First-principles data

Within r2SCAN+rVV10, Al₃As₄In in I4̄2m is found to have a ρ of 4.30 g/cm³, a decomposition energy (negative if stable) of 3 meV/atom and an E_coh per atom of 3.81 eV/atom.
Cl₄Dy₂MgO₂ in P4̄m2 was studied in r2SCAN+rVV10, where its atomic volume equals 20 A^3/atom.
Within DFT-r2SCAN, Cs2KScF6 in Fm-3m is found to have an optical dielectric constant of 2.22, a wavenumber of the softest optical phonon of 47 cm-1 and a phonon ω_max of 531 cm-1.
Within DFT-r2SCAN, O₆Sc₂W in Pnma is found to have an E_form of -3.2 eV/atom.
Cs₂F₂H₂Sr in Pbam was studied in r2SCAN+rVV10, where its total magnetic moment per atom equals 0.0 μ_B/atom.
NaTaSe2 in P63/mmc (carriers: electrons) was studied in a thermal average over PBEsol's bands (fitted to HSE06's, with spin-orbit coupling), where its n-type conductivity effective mass from HSE06 bands equals 0.507 m_e.
Within r2SCAN+D4, ScZr2O5Br in Pmmn (no spin) is found to have an E_form of -3.5 eV/atom.
AgCaO₆Pb₂ in Cmmm was studied in DFT-r2SCAN, where its maximum magnetic moment on an individual atom equals 0.31 Bohr magnetons, its magnetization equals 0.00 T, its absolute spin polarisation at the Fermi level equals 0.0 % and its magnetic energy difference ΔE = E_other − E_FM (lowest-energy other order) equals -19.2 meV per magnetic atom.
Ni₂Y in Fd3̄m was studied in DFT-r2SCAN, where its ρ equals 7.59 g/cm³, its decomposition energy (negative if stable) equals 5 meV/atom, its E_coh per atom equals 4.84 eV/atom and its electronic DOS g(E_F) equals 0.39 per eV per atom.
Within DFT-HSE06, Cl₄INa in P4/mcc is found to have a calculated direct band gap of 2.74 eV.
Within optB86b-vdW, BaPPd in P6̄m2 is found to have a ρ of 6.32 g/cm³, a decomposition energy (negative if stable) of 35 meV/atom and an electronic DOS g(E_F) of 0.48 per eV per atom.
Within DFT-r2SCAN, O₄Rb₃V in I4̄2m is found to have a ρ of 3.67 g/cm³, a decomposition energy (negative if stable) of 64 meV/atom and an E_coh per atom of 4.57 eV/atom.
Al₂LuSc in Fm3̄m was studied in DFT-PBEsol, where its logarithmically averaged phonon energy ħω_log equals 14.9 meV and its λ⟨ω²⟩ equals 99 meV².
Within QSGW, chalcopyrite AlCuSe₂ in I4̄2d is found to have a QSGW direct band gap of 2.92 eV. Measurements on AlCuSe2 (I-42d) find a band gap of 2.65 eV.
SbF3 in C2221 was studied in r2SCAN+rVV10, where its total magnetic moment per atom equals 0.0 μ_B/atom.
CdCs₂Se₄Ti in Fddd was studied in DFT-r2SCAN, where its atomic volume equals 37 A^3/atom.
BaLaCuS3 in P21/m was studied in DFT-r2SCAN, where its total magnetic moment per atom equals 0.0 μ_B/atom.
AuMoTi₂ in Fm3̄m was studied in the learned potential PET-MAD, at its own relaxed structure and not DFT's, where its mean atomic volume of the MLFF-optimized structure equals 16.00 A^3/atom, its MLIP formation energy (MLIP-relaxed structures) equals -0.318 eV/atom and its MLIP energy above competing phases (MLIP-relaxed structures) equals 90 meV/atom.
Within DFT-r2SCAN, Mo₂O₁₅Te₂W in R3c is found to have an atomic volume of 12 A^3/atom.
Within DFT-PBEsol, PPdSr in P6̄m2 is found to have a total magnetic moment per atom of 0.0 μ_B/atom.
Within DFT-r2SCAN, rock-salt SbSc in Fm3̄m is found to have a width of the hyperbolic energy window of 0.00 eV, a CIELAB chroma C*_ab of 1, a L* colour parameter of 72, a red–green coordinate a* of 1, a b* component in CIE L*a*b* color space of -1 and a minimum ħω_p over polarizations of 2.64 eV.
Y4Nb3O12(AsO4) in P2 was studied in r2SCAN+rVV10, where its mean refractive index change per unit pressure equals 3.07 10⁻³ per GPa, its max. stress optical coefficient (SOC) equals 33.9 per TPa, its maximum M_2 (longitudinal acoustic mode) equals 2.09 10⁻¹⁵ s³/kg and its maximum n⁷p²/(ρv) for Brillouin scattering equals 100.7 10⁻⁹ m² s/kg.
Within DFT-r2SCAN, IrLaP in I4₁md is found to have a ρ of 9.71 g/cm³, an E_coh per atom of 6.14 eV/atom and an electronic DOS g(E_F) of 0.53 per eV per atom.
B₄Li₂O₇ in P1̄ was studied in r2SCAN+rVV10, where its E_form equals -2.6 eV/atom. Experiment gives B4Li2O7 (I41cd) a formation enthalpy of -804 kcal/mol (298 K).